First-principles data

When Bi2MoO5I2 (Amm2) is calculated with HSE, the calculated least direct gap is 1.97 eV.
We ran GGA-PBE on La3Ce4O10Te2 (I4mm) and found that its density is 6.74 g/cm³, its energy above competing phases is 11 meV/atom, its cohesive energy is 6.67 eV/atom and its states at Fermi level is 0.84 per eV per atom.
When NiFeO(AsO4) (P-1) is calculated with r2SCAN+U, the energy of formation is -1.52 eV/atom.
When InAlCm2O6 (P21/c) is calculated with r²SCAN, the shear modulus is 81 GPa.
We ran r²SCAN on Ag2SiP2 (I-42d) and found that its energy of formation is -0.12 eV/atom.
We ran r²SCAN on Na3AuO2 (C2/m) and found that its volume is 18.2 Å³/atom. Experiment gives Na3AuO2 (P42/mnm) a volume of 17.97 Å³/atom (diffraction).
When Na2PbO3 (C2/c) is calculated with r²SCAN, the volume is 12.7 Å³/atom.
When C14 WBe2 (NM calculation) is calculated with r²SCAN, the density is 10.75 g/cm³, the cohesive energy is 5.51 eV/atom and the states at Fermi level is 0.309 per eV per atom. Measurements on WBe2 (P63/mmc) find a density of 10.744 g/cm³ (X-ray density).
When Chevrel LiMo6Se8 is calculated with r²SCAN, the volume is 20.9 Å³/atom.
We ran r2SCAN+rVV10 on Cs2TlInF6 (Fm-3m) and found that its net moment is 0.00 μB/atom.
When potassium bromoplatinate (K2PtBr6) (P21/c) is calculated with HSE, the calculated band gap is 2.37 eV.
We ran r2SCAN+rVV10 on SbO2F (C2/m) and found that its net moment is 0.00 μB/atom.
When V3Sn2Se2 (R-3m) (NM calculation) is calculated with r²SCAN, the volume is 18.7 Å³/atom.
We ran DFT-LDA on Th3Fe (Pnma) and found that its energy of formation is -0.09 eV/atom.
We ran GGA-PBE on lead metaborate (PbB2O4) (C222) and found that its energy of formation is -1.80 eV/atom. In experiments on PbB2O4 (phase not stated), the formation enthalpy is -1550 kJ/mol, or -2.295 eV/atom.
We ran r²SCAN on Mn3ReN4 (Cmcm) and found that its net moment is 0.00 μB/atom.
We ran r2SCAN+U on Zn2FeO3 (Cmc21) and found that its density is 5.38 g/cm³ and its energy above competing phases is 30 meV/atom.
When Li2PtS2 (Immm) (compare: mixture) is calculated with GGA-PBEsol, the volume in PBEsol is 17.81 Å³ per atom and the formation energy in PBEsol is -0.890 eV per atom.
We ran HSEsol on CuHS (P213) and found that its energy of formation is -0.28 eV/atom.
We ran GGA-PBE on LiRaLaTe3 (Cmcm) and found that its net moment is 0.00 μB/atom.
When the (10-10) surface of Pd2Al2Si (P-3m1) is calculated with r²SCAN, the surface energy is 1.25 J/m2.
We ran r²SCAN on YCuSn (P63mc) and found that its calculated band gap is 0.00 eV.
We ran PBEsol+DMFT at 600 K with no U on the anions, paramagnetic on iron mononitride (FeN) (F-43m) (double counting: following, kelvin: 600) and found that its paramagnet's gap by DMFT is 0.0 eV, its mass enhancement by DMFT is 1.7, its electronic heat capacity coefficient γ by DMFT, per formula unit is 6.3 mJ/(mol K²), its paramagnet's largest lasting local moment along one axis by DMFT is 0.6 μB and its largest instantaneous local moment along one axis by DMFT is 2.02 μB.
When NiAcO3 (Pm-3m) is calculated with r2SCAN+U, the volume is 11.9 Å³/atom.